GGA-PBE gives HfO2 in P42/nmc (remark: without LO-TO splitting) a highest Γ-point phonon frequency of 659 cm⁻¹. As measured, HfO2 (monoclinic, P21/c) has a highest zone-centre phonon of 774 cm⁻¹ (highest Raman-active mode, Raman spectroscopy).
GGA-PBEsol predicts that GeHfO4 in F-43m has a mean atomic volume of 25 Å^3/atom. In the lab, GeHfO4 (I41/a) shows a volume of 10.34 Å³/atom (diffraction).
PET-MAD-S 1.6 (machine-learned potential) predicts that ordered Ta0.2Nb0.8N in Cm has a lowest optical phonon frequency at Γ (imaginary shown as negative) of 133.7 cm⁻¹.
PW91 predicts that YInGa4N6 in Cm (remark: doubtful: it includes the strain energy of another functional's geometry) has an E_f of -0.5 eV atom⁻¹.
LDA predicts that Fe2Co2Pt in I4mm (constrained to the Fe2Co2Ni lattice) has a magnetic moment of 0.2 μB per atom.
PBE0 gives TiSiO4 in F-43m a calculated bandgap of 6.4 eV.
GGA-PBE predicts that LiCuH2 in I-42d has a mean atomic volume of 9 Å^3/atom.
PET-OMat-S (machine-learned potential) predicts that ordered HgS0.2Se0.8 in R3m has an E_f of -0.2 eV atom⁻¹.